First-principles data

Compound	Space group	Case	observed	Theory	Remark	Result
In2Cu3ScO6(010) surface	C2/m	9.8 Å film	-	hybrid DFT (HSE06)	-	calculated energy band gap 1.78 eV
ordered Mg0.25Zn0.75O	Amm2	-	-	DFT (PBE)	-	ρ 4.576 g/cc; average nearest-neighbor distance ⟨d_NN⟩ 1.970 Å; cell parameter a 3.295 Å; b lattice parameter 7.928 Å; unit cell dimension c 7.903 Å; average distance between Zn and its 4 nearest neighbours 2.008 Å
wurtzite InN	P63mc	Si substituting for N, 1 in 18	-	DFT (PBE)	doubtful: the moment doesn't fit the electron count, so bands are partly filled on this k-mesh	total magnetic moment per cell 0.704 μ_B; maximum spin magnetic moment on a single atom 0.103 μ_B
ZnNiCaP2	I-4m2	Fe-for-Ni substitution, 1 in 5	-	DFT (r2SCAN)	doubtful: it includes the strain energy of another functional's geometry	energy of substitution 0.48 eV
SnPbSSe(11-20) surface	R3m	8.4 Å film	-	DFT (PBE)	-	EA 3.49 eV
ordered PtS0.5Se1.5	P2/m	two-dimensional structure, 1 layer	-	DFT-LDA	-	ionisation energy 6.11 eV
ZnHg2CdS4(010) surface	Cm	6.2 Å film	-	PBE+D4	-	EA 4.45 eV
SnSi3	Fmm2	(010) surface, 4.8 Å film, hydrogen-capped	-	DFT (PBE)	-	EA 3.91 eV
GeSSe	-	neutral S vacancy in a sheet, 36-atom cell	-	PBE+D3(BJ)	doubtful	work function Φ 5.06 eV
orthorhombic platinum silicide	Pnma	In-for-Si substitution, 6.25% In	-	optB88-vdW	-	density of states within about 0.4 eV of the Fermi energy 0.242 states/eV per atom
Al2CS	R3m	-	-	DFT (PBEsol)	-	hole effective mass (harmonic mean over directions) 0.473 m0
MgCl2 (magnesium chloride)	Pmma	two-dimensional structure, 2 layers	-	r2SCAN+D3(BJ)	-	ionisation energy 7.93 eV
GaAlP2	P3m1	neutral Al vacancy, 36-atom cell	-	DFT (PBEsol)	-	mean radial displacement of the defect's first coordination shell (positive outward) -0.147 Å; largest displacement of a host atom 0.150 Å
Zr3CN2	P-3m1	neutral interstitial H atom, 24-atom cell, from the pure elements	-	PET-OMAD-S (machine-learned potential)	-	ΔE_f 1.03 eV
Ba2GeSe2Te2	P21/m	I substituting for Te (site 2 of 2), 1 in 8	-	rSCAN	-	calculated largest energy gap near the Fermi level 0.594 eV; calculated energy gap between occupied and unoccupied states 0.000 eV
AlGa2Li3O6(010) surface	C2/m	4.3 Å film	-	PBE+D3(BJ)	doubtful: it includes the strain energy of another functional's geometry	surface energy γ 2.31 J m⁻²
Al2Ga	C2/m	-	-	DFT (PBEsol)	-	cell parameter a 14.74 Å; b lattice parameter 2.936 Å; unit cell dimension c 4.844 Å; ρ 4.102 g/cc; average nearest-neighbor distance ⟨d_NN⟩ 2.827 Å; angle between the a and c axes of the conventional cell 107.2 degrees
ordered Ge0.75Si0.25O2	C2	In-for-Ge substitution (site 2 of 2), 1 in 6	-	DFT (r2SCAN)	doubtful	cell parameter a 7.157 Å; b lattice parameter 7.138 Å; unit cell dimension c 7.084 Å; average distance from the dopant site to its 4 nearest neighbors 2.032 Å; ΔV/V (per-atom volumes) 3.736 %
SnSiGe4N8	C2/m	-	-	DFT (PBEsol)	-	ρ 6.381 g/cc; average nearest-neighbor distance ⟨d_NN⟩ 1.927 Å; cell parameter a 10.13 Å; b lattice parameter 5.840 Å; unit cell dimension c 5.896 Å; angle between the a and c axes of the conventional cell 125.0 degrees
YTaO4	P21	(100) surface, 15.5 Å film	-	SevenNet-0 (machine-learned potential)	-	surface energy γ 0.97 J m⁻²
ordered GeS0.5Se0.5	P21/m	two-dimensional structure, 1 layer	-	rev-vdW-DF2	doubtful	cleavage energy E_cl 0.49 J m⁻²
rutile hafnium oxide	-	neutral Hf vacancy, 24-atom cell	-	DFT (PBEsol)	-	total magnetic moment per cell 3.926 μ_B; maximum spin magnetic moment on a single atom 0.590 μ_B
Ti2ZrMoHfN5	Cm	-	-	PET-OMAD-S (machine-learned potential)	-	bulk elastic modulus 260 GPa
Sc2Ge2Te5	P-3m1	neutral Te vacancy (next to 3 Sc), 36-atom cell	-	rev-vdW-DF2	-	mean radial displacement of the defect's first coordination shell (positive outward) 0.134 Å; largest displacement of a host atom 0.134 Å
AlTa3C2	P63/mmc	-	-	DFT (PBE)	-	density of states within about 0.4 eV of the Fermi energy 0.204 states/eV per atom
YLaSb2(11-20) surface	R-3m	9.0 Å film	-	DFT (PBEsol)	-	work function Φ 3.53 eV
PtPBr	P3m1	sheet, 3 layers	-	PBE+D3(BJ)	-	cleavage energy E_cl 0.40 J m⁻²
NbTi2ZrHfN5	Imm2	-	-	revTPSS	doubtful: it includes the strain energy of another functional's geometry	E_form -1.67 eV/atom
CdSiN2	R3m	(11-20) surface, 9.4 Å film	-	PET-MAD-S 1.6+D3(BJ) (machine-learned potential)	-	surface energy γ 0.59 J m⁻²
ordered In0.5Ga0.5Sb(11-20) surface	P3m1	9.1 Å film	-	PET-MAD-S 1.6 (machine-learned potential)	-	surface energy γ 0.42 J m⁻²
LiNa5Cl4Br2	C2	-	-	PET-MAD-S 1.6 (machine-learned potential)	-	bulk elastic modulus 26 GPa
In3La	Pm-3m	-	a = 4.739 Å	DFT (PBE)	-	cell parameter a 4.793 Å